r²SCAN with HSE06 band edges predicts that the O self-interstitial (O_i) in orthorhombic NaRhZrO4 (space group Imma) (in the growth that favours it most) has a formation energy with Fermi level in mid gap of 1.50 eV.
r2SCAN meta-GGA predicts that a random alloy of Cu2Cd0.75Mn0.25SnS4 (space group I-42m) has a formation energy of -0.5 eV/atom.
r²SCAN+rVV10 with HSE06 band edges predicts that the Ni self-interstitial (Ni_i) in CdI2-type NiO2 has a unpaired electrons (charge +4) of 0.00, a unpaired electrons (charge +2) of 2 and a unpaired electrons (charge +1) of 1.
r2SCAN meta-GGA predicts that a (120)-oriented surface of triclinic ordered Ge0.4375Si0.5625 (space group P1) (top layer Ge3Si5, then Ge4Si4, from the bulk band edges) has an electron affinity of 4.2 eV.
r2SCAN meta-GGA predicts that a (10-11)-oriented surface of rhombohedral ScFe6Ge4 (space group R-3m) (top layer half a layer of Sc, then FeGe) has a moment within spheres of topmost atoms (Fe) of 2.90 μB.
r2SCAN meta-GGA gives L12 YbIn3 a states at Fermi level with spin-orbit coupling of 0.54 per eV per atom.
r2SCAN meta-GGA predicts that a (111)-oriented surface of orthorhombic BaCu2O3 (space group Cmmm) (top layer O, then Cu) has a moment within spheres of topmost atoms (Cu) of 0.36 μB.
r²SCAN+rVV10 gives monoclinic Nb7Se12 (space group C2/m) a formation energy of -1.0 eV/atom.
r²SCAN+rVV10 with HSE06 band edges gives In vacancy in InSiSe3 (space group P-31m) (in the growth that favours it most) (remark: further charges may be stable) a formation energy with Fermi level at valence band top (charge +3) of 1.67 eV, a formation energy with Fermi level at valence band top (charge +1) of 2.37 eV, a formation energy with Fermi level at valence band top (charge -1) of 3.77 eV, a formation energy with Fermi level at valence band top (charge -2) of 4.51 eV and a formation energy with Fermi level at valence band top (charge -3) of 5.84 eV.
When NaTiS2 (R-3m) is measured, the volume is 17.87 Å³/atom (diffraction). r2SCAN meta-GGA gives O3-type NaTiS2 a volume of 18 Å³/atom.
r2SCAN meta-GGA predicts that the (0001) surface of Rb4Au7Sn2 (space group R-3m) (ending in Rb over Sn) has a work function of 2.6 eV.
r2SCAN meta-GGA gives the (0001) surface of hcp Re (space group P63/mmc) (ending in Re over Re) a tensile surface stress averaged over directions of 2.9 N/m.